compound, space group, case, method, result, observed
Ti4CN3, "P-3m1, No. 164", -, PBEsol, C33 633.5 GPa; C44 107.2 GPa; Poisson's ratio (Hill) 0.261; longitudinal wave velocity of the polycrystalline aggregate 9.624 km/s; shear sound speed (polycrystalline) 5.477 km/s; Debye temperature ΘD from the average sound velocity 856.8 K, -
In2BP3, "I-4m2, No. 119", -, PBEsol, C33 154.9 GPa; C44 48.66 GPa; Poisson's ratio (Hill) 0.297; empirical-model Hv 6.082 GPa; longitudinal wave velocity of the polycrystalline aggregate 5.503 km/s; shear sound speed (polycrystalline) 2.959 km/s, -
Co3TlAl2, P4/mmm, -, HSE06, C33 264.8 GPa; C44 82.32 GPa; Poisson's ratio (Hill) 0.266; longitudinal wave velocity of the polycrystalline aggregate 5.546 km/s; shear sound speed (polycrystalline) 3.134 km/s; Debye temperature ΘD from the average sound velocity 445.4 K, -
CuAlI4, I-4, -, PBEsol, C33 21.25 GPa; C44 11.81 GPa; Poisson's ratio (Hill) 0.191; longitudinal wave velocity of the polycrystalline aggregate 2.003 km/s; shear sound speed (polycrystalline) 1.238 km/s; Debye temperature ΘD from the average sound velocity 123.3 K, -
intermetallic W4Al3, "I4/mmm, No. 139", -, PBEsol, C33 329.9 GPa; C44 120.8 GPa; Poisson's ratio (Hill) 0.278; longitudinal wave velocity of the polycrystalline aggregate 5.333 km/s; shear sound speed (polycrystalline) 2.957 km/s; Debye temperature ΘD from the average sound velocity 395.4 K, -
Ta2Sn2S7Se, "P3m1, No. 156", -, rVV10, C33 42.08 GPa; C44 11.19 GPa; Poisson's ratio (Hill) 0.256, -
zirconium titanium silicide ZrTiSi, "P-62m, No. 189", -, PBEsol, C33 201.1 GPa; C44 108.8 GPa; Poisson's ratio (Hill) 0.249; longitudinal wave velocity of the polycrystalline aggregate 7.001 km/s; shear sound speed (polycrystalline) 4.047 km/s; Debye temperature ΘD from the average sound velocity 518.5 K, -
intermetallic TiNbAl, "P63/mmc, No. 194", -, PBEsol, C33 315.8 GPa; C44 66.97 GPa; Poisson's ratio (Hill) 0.267; longitudinal wave velocity of the polycrystalline aggregate 6.710 km/s; shear sound speed (polycrystalline) 3.785 km/s; Debye temperature ΘD from the average sound velocity 494.0 K, -
Li2ZnGeTe4, I-42m, -, PBEsol, C33 39.62 GPa; C44 8.54 GPa; Poisson's ratio (Hill) 0.344; longitudinal wave velocity of the polycrystalline aggregate 3.077 km/s; shear sound speed (polycrystalline) 1.500 km/s; Debye temperature ΘD from the average sound velocity 163.9 K, -
CsSnO6I, "P312, No. 149", -, PBEsol, C33 47.93 GPa; C44 11.71 GPa; Poisson's ratio (Hill) 0.310; longitudinal wave velocity of the polycrystalline aggregate 4.036 km/s; shear sound speed (polycrystalline) 2.119 km/s; Debye temperature ΘD from the average sound velocity 267.6 K, -
SnPbSi, P-3m1, -, LDA, C33 85.60 GPa; C44 17.67 GPa; Poisson's ratio (Hill) 0.344; longitudinal wave velocity of the polycrystalline aggregate 3.192 km/s; shear sound speed (polycrystalline) 1.558 km/s; Debye temperature ΘD from the average sound velocity 166.1 K, -
Ta5Pd, P4/mmm, -, PBEsol, "C33 279.2 GPa; C44 72.64 GPa; directionally averaged bare plasma frequency 5.466 eV; Drude plasma frequency for light polarized in the basal plane 5.997 eV; ħω_p,c 4.211 eV; orientationally averaged ρλ figure of merit 8.483 10⁻¹⁶ Ω m²", -
intermetallic Ti4NiCu, "P4/mmm, No. 123", -, PBEsol, C33 172.9 GPa; C44 88.96 GPa; Poisson's ratio (Hill) 0.315; longitudinal wave velocity of the polycrystalline aggregate 6.142 km/s; shear sound speed (polycrystalline) 3.192 km/s; Debye temperature ΘD from the average sound velocity 436.3 K, -
intermetallic SrCuSn, "P63/mmc, No. 194", -, optB88-vdW, C33 38.48 GPa; C44 22.54 GPa; Poisson's ratio (Hill) 0.311; longitudinal wave velocity of the polycrystalline aggregate 3.489 km/s; shear sound speed (polycrystalline) 1.827 km/s; Debye temperature ΘD from the average sound velocity 200.9 K, -
intermetallic TaNi6In, "P4/mmm, No. 123", -, PBEsol, C33 299.5 GPa; C44 125.3 GPa; Poisson's ratio (Hill) 0.287; longitudinal wave velocity of the polycrystalline aggregate 5.583 km/s; shear sound speed (polycrystalline) 3.050 km/s; Debye temperature ΘD from the average sound velocity 440.5 K, -
Si7Sn, I-42m, -, PBEsol, C33 138.1 GPa; C44 65.57 GPa; Poisson's ratio (Hill) 0.236; empirical-model Hv 8.189 GPa; longitudinal wave velocity of the polycrystalline aggregate 7.186 km/s; shear sound speed (polycrystalline) 4.225 km/s, -
Sn5Ge2Si3, R3m, -, PBEsol, C33 111.0 GPa; C44 26.24 GPa; Poisson's ratio (Hill) 0.290; empirical-model Hv 3.934 GPa; longitudinal wave velocity of the polycrystalline aggregate 4.216 km/s; shear sound speed (polycrystalline) 2.293 km/s, -
titanium tantalum silicide TiTa2Si2, "P4/mbm, No. 127", -, PBEsol, C33 335.2 GPa; C44 158.9 GPa; Poisson's ratio (Hill) 0.228; longitudinal wave velocity of the polycrystalline aggregate 6.155 km/s; shear sound speed (polycrystalline) 3.655 km/s; Debye temperature ΘD from the average sound velocity 486.9 K, -
Ba2SeTe, R-3m, -, PBEsol, C33 53.51 GPa; C44 29.16 GPa; Poisson's ratio (Hill) 0.264; longitudinal wave velocity of the polycrystalline aggregate 3.469 km/s; shear sound speed (polycrystalline) 1.965 km/s; Debye temperature ΘD from the average sound velocity 192.9 K, -
Rb5KO2Te, "P4/mmm, No. 123", -, HISS, C33 26.54 GPa; C44 4.14 GPa; Poisson's ratio (Hill) 0.347; longitudinal wave velocity of the polycrystalline aggregate 2.956 km/s; shear sound speed (polycrystalline) 1.431 km/s; Debye temperature ΘD from the average sound velocity 142.9 K, -
EuGe2-type barium disilicide, -, at 2 gigapascals, r²SCAN, C33 93.31 GPa; C44 57.27 GPa; Poisson's ratio (Hill) 0.217; longitudinal wave velocity of the polycrystalline aggregate 5.337 km/s; shear sound speed (polycrystalline) 3.210 km/s; Debye temperature ΘD from the average sound velocity 363.3 K, "BaSi2 (Pnma) at ambient pressure: longitudinal speed of sound 4.1 km/s (measured sound velocity), Debye temperature 260 K"
zirconium tin oxide ZrSn2O6, "P-31m, No. 162", -, r²SCAN, C33 236.5 GPa; C44 133.7 GPa; Poisson's ratio (Hill) 0.284; longitudinal wave velocity of the polycrystalline aggregate 7.271 km/s; shear sound speed (polycrystalline) 3.991 km/s; Debye temperature ΘD from the average sound velocity 574.4 K, -
Ca3CuAl3Sn2, P-62m, -, PBEsol, C33 111.7 GPa; C44 54.30 GPa; Poisson's ratio (Hill) 0.211; longitudinal wave velocity of the polycrystalline aggregate 5.155 km/s; shear sound speed (polycrystalline) 3.120 km/s; Debye temperature ΘD from the average sound velocity 365.9 K, -
magnesium cadmium zinc oxide MgCdZnO3, "P3m1, No. 156", -, PBEsol, C33 220.9 GPa; C44 19.60 GPa; Poisson's ratio (Hill) 0.391; longitudinal wave velocity of the polycrystalline aggregate 5.457 km/s; shear sound speed (polycrystalline) 2.311 km/s; Debye temperature ΘD from the average sound velocity 329.3 K, -
Ca2PI, "R-3m, No. 166", -, LDA, C33 62.79 GPa; C44 25.13 GPa; Poisson's ratio (Hill) 0.240; longitudinal wave velocity of the polycrystalline aggregate 4.572 km/s; shear sound speed (polycrystalline) 2.674 km/s; Debye temperature ΘD from the average sound velocity 293.2 K, -
Ta2Mo3N5, P-6m2, -, PBEsol, C33 760.2 GPa; C44 156.7 GPa; Poisson's ratio (Hill) 0.269; longitudinal wave velocity of the polycrystalline aggregate 7.357 km/s; shear sound speed (polycrystalline) 4.135 km/s; Debye temperature ΘD from the average sound velocity 631.5 K, -
NaCuZnSnSe4, I-4, -, PBEsol, C33 59.81 GPa; C44 16.23 GPa; Poisson's ratio (Hill) 0.375; longitudinal wave velocity of the polycrystalline aggregate 3.693 km/s; shear sound speed (polycrystalline) 1.653 km/s; Debye temperature ΘD from the average sound velocity 189.3 K, -
intermetallic BaNi3Zn2, "P6/mmm, No. 191", -, PBEsol, "C33 193.9 GPa; C44 51.11 GPa; directionally averaged bare plasma frequency 4.385 eV; Drude plasma frequency for light polarized in the basal plane 3.021 eV; ħω_p,c 6.281 eV; orientationally averaged ρλ figure of merit 14.80 10⁻¹⁶ Ω m²", -
potassium silver zirconium fluoride KAgZrF6, "P312, No. 149", -, PBEsol, C33 19.20 GPa; C44 9.99 GPa; Poisson's ratio (Hill) 0.345; longitudinal wave velocity of the polycrystalline aggregate 3.020 km/s; shear sound speed (polycrystalline) 1.469 km/s; Debye temperature ΘD from the average sound velocity 185.5 K, -
AuInS2, R-3m, -, PBEsol, C33 248.6 GPa; C44 5.57 GPa; Poisson's ratio (Hill) 0.398; longitudinal wave velocity of the polycrystalline aggregate 3.597 km/s; shear sound speed (polycrystalline) 1.482 km/s; Debye temperature ΘD from the average sound velocity 174.5 K, -
rubidium magnesium bismuth bromide RbMgBiBr6, "P312, No. 149", -, PBEsol, C33 10.92 GPa; C44 5.46 GPa; Poisson's ratio (Hill) 0.327; longitudinal wave velocity of the polycrystalline aggregate 2.196 km/s; shear sound speed (polycrystalline) 1.113 km/s; Debye temperature ΘD from the average sound velocity 111.5 K, -
Hf2Ru3Sn, P-3m1, -, PBEsol, C33 358.8 GPa; C44 118.6 GPa; Poisson's ratio (Hill) 0.275; longitudinal wave velocity of the polycrystalline aggregate 5.297 km/s; shear sound speed (polycrystalline) 2.950 km/s; Debye temperature ΘD from the average sound velocity 385.6 K, -